First-principles data

formula; space group; method; computed band gap [eV]; experiment
KCaP; Pnma; r2SCAN+rVV10; 2.45; -
WO2Cl2; #42; hybrid DFT (HSE06); 3.59; WO2Cl2 (Cc): band gap 2.8 eV (UV-vis diffuse reflectance)
MnNi3O4; #139; r2SCAN+U; 1.75; -
α-Ni2ThP2; -; DFT (r2SCAN); 0.00; -
GaNaO2; #33; hybrid DFT (HSE06); 4.69; -
ordered Sn0.5Si0.5O2; #141; hybrid DFT (HSE06); 4.25; -
CsGaSe3; P21/c; hybrid DFT (HSE06); 2.73; optical gap 2.17 eV (at an unstated temperature, by diffuse reflectance, on a powder)
HfGeTe4; #31; G0W0 with spin-orbit coupling; 1.04; HfGeTe4 (Cmc21): band gap 0.6 eV (UV-vis-NIR absorption)